Calculated properties

According to DFT-PBEsol, SnSi₅ [Imm2, #44] has a theoretical smallest direct gap of 0.475 eV. According to DFT-r2SCAN, NbPtGa [F4̄3m, #216] has a bulk modulus of 182 GPa. At the DFT-HSE06 level, BiCrO3 [R-3c] (remark: not the ground state) shows a volume of 11 Å³/atom. In the lab, BiCrO3 (C2/c) shows a volume of 11.77 Å³/atom (50 K, diffraction). At the DFT-r2SCAN level, Ba₄Tl₃InAs₄ [Cm, #8] (remark: without LO-TO splitting) shows a top optical phonon of 156 cm-1. At the optB88-vdW level, Ba₂HfZrN₄ [I4̄, #82] shows a volume of 20 Å³/atom. According to TASK, CaAu₂GeS₄ [I222, #23] has a mean electron mass of 0.39 m_e. At the DFT-PBEsol level, MnRhF₆ [R3̄, #148] (remark: not the ground state) shows a net moment of 0.5 μB/atom. At the DFT-r2SCAN level, TaZrCN [Pmm2, #25] shows an electron-phonon coupling constant λ of 0.400 and an electrons' mean free path at 300 K of 8.473 nm. According to MS0, Rb2PdF5 [P4/mmm] (-1.2% biaxial strain in the (100) plane) has a density of states within about 0.2 eV of the Fermi level of 0.063 states/eV per atom. According to MVS, Cr₂Mn₃Al [P4/mmm, #123] has a density of states within about 0.2 eV of the Fermi level of 0.708 states/eV per atom. At the DFT (LDA) level, AgAl₇ [Fmmm, #69] shows a theoretical band gap of 0.0 eV. At the PET-OMat-S (machine-learned potential) level, RbK2InCl4 [P2/m] shows a lowest optical phonon at the zone centre (negative if imaginary) of 25.58 cm⁻¹.